[r2SCAN] zircon-type thorium germanate: enthalpy of formation = -3.01 eV per atom
[DD-RSH-CAM] K2VF7 (space group Cmme, no. 67): theoretical energy band gap = 7.78 eV
[r2SCAN] CdC2O4 (space group P21/c): enthalpy of formation = -1.28 eV per atom
[r2SCAN] LuB2C2 (space group P4/mbm, no. 127): volume per atom = 9.7 Å^3/atom; vs measured: volume 9.76 Å³/atom (diffraction)
[r2SCAN, of the electrons alone, at long wavelengths] ordered K0.5Na0.5IO3 (space group P21/c, no. 14): RI = 1.710, Δn = 0.128
[perturbation theory (r2SCAN)] GaPN2 (space group P21, no. 4): electronic contribution to the dielectric constant as entered in AMSET = 5.1
[r2SCAN+rVV10] BaAuIn3 (space group I4mm, no. 107): largest plasma energy ħω_p along any direction = 5.49 eV, difference between the maximum and minimum plasma frequencies = 0.85 eV
[HSE06] sodium tetraiodoaluminate (NaAlI4) (space group I-4, no. 82): theoretical energy band gap = 4.74 eV
[r2SCAN+rVV10] Cs2SnH2F4 (space group I4/mmm, no. 139): net spin moment = 0.00 Bohr magnetons per atom
[r2SCAN+rVV10] NaLiZnBr4 (space group Pna21, no. 33): energy above the convex hull of competing phases = 38 meV atom⁻¹
[r2SCAN+rVV10] SrCa2H6 (space group P-3m1, no. 164): electron DOS mass = 1.28 m0, minimum directional electron effective mass = 0.53 m0, maximum directional electron effective mass = 0.55 m0, energy of the next band above the CBM at the same k-point, relative to the CBM = 1.84 eV, hole DOS mass = 0.32 m0, minimum eigenvalue of the hole effective-mass tensor = 0.33 m0
[rev-vdW-DF2] NaAcBi2Te (space group P4/nmm, no. 129): density ρ = 8.21 g/cc, energy above the convex hull of competing phases = 13 meV atom⁻¹, D(EF) = 0.39 per eV per atom